DFT results

At the r2SCAN+rVV10 level, barium titanium sulfide (Cc, No. 9) shows a volume of 22.9 Å³ per atom. Experiment gives BaTiS3 (P63/mmc) a volume of 22.92 Å³/atom (diffraction). At the r2SCAN+rVV10 level, Po4 Ta1 Tl3 (I-43m, No. 217) shows a volume of 37.1 Å³ per atom. At the r2SCAN+rVV10 level, Cu1 H4 O4 Pb1 (Pc, No. 7) shows a volume of 10.3 Å³ per atom. At the r2SCAN+U level, Fe1 La2 O6 V1 (P-1, No. 2) shows a volume of 12.2 Å³ per atom. At the r2SCAN+rVV10 level, Ba1 Cl1 H3 Sr1 (P3m1, No. 156) shows a volume of 18.4 Å³ per atom. According to DFT (PBE), B4 Os1 V3 (Pmm2, No. 25) has a volume of 9.3 Å³ per atom. According to HSEsol, P1 Pt1 S1 (P21/c, No. 14) has a volume of 17.1 Å³ per atom. According to r2SCAN+rVV10, Li1 Lu1 O2 (R-3m, No. 166) has a volume of 11.3 Å³ per atom. At the DFT (PBE) level, cubic perovskite RbHgF3 (Pm-3m, No. 221) shows a volume of 19.7 Å³ per atom. In experiments on it, the volume is 17.86 Å³/atom (diffraction). According to r2SCAN+U, Co2AsO3(AsO4) (P1) has a volume of 13.2 Å³ per atom. As measured, Co2AsO3(AsO4) (P-1) has a volume of 11.81 Å³/atom (295 K, diffraction). According to DFT (PBE), ThCr2Si2-type LuIr2Si2 (I4/mmm) has a volume of 16.3 Å³ per atom. According to DFT (r2SCAN), Mg1 Pt1 Si1 (Imm2, No. 44) has a volume of 16.3 Å³ per atom.